{"compound": "YGa4AlN6", "space_group": "P3m1", "method": "r2SCAN", "harmonic average of the effective mass of holes over crystal directions [mₑ]": 0.669}
{"compound": "Nb₂Se₈I", "space_group": "I422", "method": "PBE", "ΔHf [eV atom⁻¹]": -0.6}
{"compound": "SnMn₃N", "space_group": "R-3m", "method": "RPBE", "average DOS within approximately ±0.4 eV of the Fermi level [states/eV per atom]": 0.629, "largest local magnetic moment (spin contribution) [μ_B]": 2.694, "experiment": "SnMn3N (Pm-3m): ordered moment 2.5 μB (powder, for Mn, 250 K, neutron diffraction)"}
{"compound": "Bi2Te3-type In2Te3", "space_group": "R-3m", "system": "-1.2% biaxial strain in the (0001) plane", "method": "PBE+D3(BJ)", "strain along the (0001) plane normal [%]": 1.236}
{"compound": "TaScSbP", "space_group": "P-6m2", "method": "PBEsol", "cell length a [Å]": 3.724, "c lattice constant [Å]": 26.06, "crystal density [g/cm3]": 8.036, "average nearest-neighbor distance [Å]": 2.609, "shortest Sc–neighbor distance in the first coordination shell [Å]": 2.583, "d_max from Sc to its first coordination shell [Å]": 2.589}
{"compound": "NaCuTiN2", "space_group": "P-4m2", "method": "PET-MAD-S 1.6 (machine-learned potential)", "ΔHf [eV atom⁻¹]": -0.7}
{"compound": "ordered Ge₀.₅Si₄.₅C", "space_group": "Cm", "system": "+3% biaxial strain in the (010) plane", "method": "r2SCAN", "average DOS within approximately ±0.4 eV of the Fermi level [states/eV per atom]": 0.106, "E_strain [meV atom⁻¹]": 23.69, "⟨σ∥⟩ (tension positive) [GPa]": 7.366}
{"compound": "MnS", "space_group": "P6₃/mmc", "system": "+3.38% shear strain between [1-100] and [0001]", "method": "SevenNet-l3i5 (machine-learned potential)", "E_strain [meV atom⁻¹]": 1.715, "shear stress σs [GPa]": 0.964}
{"compound": "ZnGeN₂", "space_group": "P3m1", "method": "PBE", "remark": "without LO-TO splitting", "highest optical phonon frequency at Γ [cm⁻¹]": 742, "experiment": "ZnGeN2 (Pna21): highest zone-centre phonon 785.9 cm⁻¹ (single crystal, polarized micro-Raman)"}
{"compound": "In₉ScLu₂", "space_group": "P-3m1", "system": "-2.4% biaxial strain in the (11-20) plane, other dimensions held", "method": "PBE", "average DOS within approximately ±0.4 eV of the Fermi level [states/eV per atom]": 0.426, "⟨σ∥⟩ (tension positive) [GPa]": -3.459}
{"compound": "V₂Hf₂Si₃Ge", "space_group": "Pm", "system": "+2.4% biaxial strain in the (001) plane", "method": "r2SCAN", "volume [Å³/atom]": 16}
{"compound": "VInBa₂O₆", "space_group": "P4/mmm", "method": "PBE", "average DOS within approximately ±0.2 eV of the Fermi level [states/eV per atom]": 0.102}
{"compound": "GaInCu₂O₄", "space_group": "Pmma", "system": "+4.5% uniaxial strain along [001], other dimensions held", "method": "PBE", "E_strain [meV atom⁻¹]": 13.91, "uniaxial normal stress (compression negative) [GPa]": 7.587}
{"compound": "Zr3Sn", "space_group": "Fm-3m", "system": "+4.5% uniaxial strain along [111]", "method": "r2SCAN", "average DOS within approximately ±0.2 eV of the Fermi level [states/eV per atom]": 1.506, "average band velocity magnitude at EF [10⁵ m/s]": 2.145, "E_strain [meV atom⁻¹]": 16.65, "uniaxial normal stress (compression negative) [GPa]": 5.325}
{"compound": "wurtzite InN", "space_group": "P63mc", "system": "-2.25% biaxial strain in the (11-20) plane", "method": "MACE-MPA-0 (machine-learned potential)", "volume [Å³/atom]": 16, "experiment": "unstrained InN (P63mc): volume 15.39 Å³/atom (diffraction)"}
{"compound": "HfSi₂Ge₃", "space_group": "P3m1", "method": "PBEsol", "calculated E_gap [eV]": 0.2}
{"compound": "InS", "space_group": "P-6m2", "method": "SevenNet-0+D3(BJ) (machine-learned potential)", "remark": "without LO-TO splitting", "highest optical phonon frequency at Γ [cm⁻¹]": 305, "experiment": "InS (Pnnm): highest zone-centre phonon 317.6 cm⁻¹ (single crystal, 300 K, Raman scattering)"}
{"compound": "Bi₂Pd₂Ba", "space_group": "P4/mmm", "method": "r2SCAN", "crystal density [g/cm3]": 9.175, "average nearest-neighbor distance [Å]": 2.976, "cell length a [Å]": 4.644, "c lattice constant [Å]": 6.447, "average distance from the Bi site to its 5 nearest neighbors [Å]": 2.866}
{"compound": "Si₂CGe", "space_group": "Cm", "system": "+2.4% uniaxial strain along [100]", "method": "GFN1-xTB (tight binding)", "volume [Å³/atom]": 17}
{"compound": "Au2Pb", "space_group": "Fd-3m", "system": "-2% biaxial strain in the (001) plane", "method": "r2SCAN", "⟨σ∥⟩ (tension positive) [GPa]": -1.863}
{"compound": "SnZr₂GeO₈", "space_group": "Cmm2", "method": "LDA", "volume [Å³/atom]": 11}
{"compound": "LaB₆", "space_group": "Pm-3m", "system": "at 10 GPa", "method": "PBEsol", "lowest zone-centre optic mode frequency (negative when imaginary) [cm⁻¹]": 208.2}
{"compound": "InSbNP", "space_group": "P3m1", "method": "PBE+D3(BJ)", "remark": "doubtful: the gap is so narrow that the bands may be inverted", "harmonic average of the effective mass of holes over crystal directions [mₑ]": 0.464}
{"compound": "Pt", "space_group": "Fm-3m", "system": "-1.2% biaxial strain in the (111) plane", "method": "LDA", "electronic density of states at the Fermi level N(EF) [states/eV per atom]": 1.801, "average band velocity magnitude at EF [10⁵ m/s]": 4.394, "E_strain [meV atom⁻¹]": 4.886, "⟨σ∥⟩ (tension positive) [GPa]": -4.773}
{"compound": "Ti₂CN", "space_group": "Pmmn", "system": "+1.6% uniaxial strain along [010], other dimensions held", "method": "PBEsol", "calculated E_gap [eV]": 0.0}
{"compound": "NaMnAs", "space_group": "P4/nmm", "system": "+2.4% biaxial strain in the (110) plane", "method": "PBEsol", "net magnetization [μB per atom]": 0.0}
{"compound": "Mg6Zn2CN", "space_group": "P4/mmm", "system": "+1.6% biaxial strain in the (100) plane", "method": "PBE", "c lattice constant [Å]": 8.850, "crystal density [g/cm3]": 2.984, "average nearest-neighbor distance [Å]": 2.347, "shortest N–neighbor distance in the first coordination shell [Å]": 2.152, "d_max from N to its first coordination shell [Å]": 2.210, "strain along the (100) plane normal [%]": -1.043}
{"compound": "Sn₃S₂Se₄", "space_group": "P-3m1", "system": "P-3m1 order with 17% unlike pairs", "method": "LDA", "remark": "doubtful: it includes the strain energy of another functional's geometry", "relative energy vs. P3m1 ordering [meV atom⁻¹]": 0.167}
{"compound": "anatase TiO2", "space_group": "I41/amd", "system": "-2% uniaxial strain along [001]", "method": "GFN1-xTB (tight binding)", "remark": "without LO-TO splitting", "highest optical phonon frequency at Γ [cm⁻¹]": 530, "experiment": "unstrained TiO2 (anatase, I41/amd): highest zone-centre phonon 639 cm⁻¹ (powder, Raman)"}
{"compound": "Sn₂LaKO₆", "space_group": "P4/mmm", "system": "-3% uniaxial strain along [001]", "method": "PBEsol", "volume [Å³/atom]": 13}
{"compound": "InAlYN₃", "space_group": "P3m1", "method": "PBEsol", "effective mass of electrons [mₑ]": 0.43}
{"compound": "defect chalcopyrite CdIn2Se4", "space_group": "I-4", "system": "+2.4% biaxial strain in the (100) plane", "method": "PBE", "c lattice constant [Å]": 12.06, "crystal density [g/cm3]": 5.062, "average nearest-neighbor distance [Å]": 2.651, "shortest In–neighbor distance in the first coordination shell [Å]": 2.642, "d_max from In to its first coordination shell [Å]": 2.649, "strain along the (100) plane normal [%]": -2.710, "experiment": "unstrained CdIn2Se4 (β, I-4): a = 5.81, c = 11.62 Å, density 5.54 g/cm³"}